First-principles data

SrAu2MgGe in Imm2, #44 by r2SCAN -> near-Fermi-level density of states (DOS, window half-width ≈ 0.2 eV) 0.446 states/eV per atom, Drude plasma energy ħω_p averaged over directions 5.131 eV, directionally averaged resistivity–mean free path product 13.88 10⁻¹⁶ Ω m²
PtZnIn2 in P63/mmc, #194 by PBEsol -> softest optical mode frequency at q = 0 (negative if unstable) 34.77 1/cm
rubidium lead triiodide in I4/mcm, #140 by r2SCAN (remark: without LO-TO splitting) -> ω_max(Γ) 116 1/cm
RuAl2 in I4/mmm, #139 by vdW-DF2 -> calculated E_gap 0.0 eV [measured: RuAl2 (Fddd): band gap 0.3 eV (polycrystal, 95% dense, Arrhenius fit of resistivity above 500 K)]
TiTaB2 in Amm2 by PBEsol (remark: without LO-TO splitting) -> ω_max(Γ) 708 1/cm
Zn6SeSTe4 in I222, #23, ε_biax = -2.4% in the (010) plane, all other strains zero by Stillinger-Weber (force field) (remark: doubtful: it relaxed to a cell whose proportions differ from the given one's by over 8%) -> ΔE vs. the undeformed cell 17.56 meV atom⁻¹, direction-averaged in-plane stress σip (positive for tension) -5.187 GPa
PbHfSe3 in P-1, #2 by HSE06 -> calculated direct gap Eg,dir 1.177 eV
Cu3PSe4 in P-43m, -1% biaxial strain in the (001) plane by LDA -> near-Fermi-level density of states (DOS, window half-width ≈ 0.2 eV) 0.362 states/eV per atom
YTiZr in P3m1, #156, in the YScZr lattice by rev-vdW-DF2 -> near-Fermi-level density of states (DOS, window half-width ≈ 0.2 eV) 1.857 states/eV per atom, average electron speed at the Fermi level 2.184 10⁵ m/s
Ca2BiNbO6 in R-3, #148 by PBEsol -> calculated direct gap Eg,dir 2.043 eV
ordered In0.25Al0.75Sb in Pmm2, #25, under uniaxial strain of -0.8% in the [100] direction by PBEsol (remark: without LO-TO splitting) -> ω_max(Γ) 326 1/cm
PbCdSnS3 in P3m1, #156, ε_biax = +1.5% in the (0001) plane, all other strains zero by LDA -> ΔE vs. the undeformed cell 4.822 meV atom⁻¹, direction-averaged in-plane stress σip (positive for tension) 2.342 GPa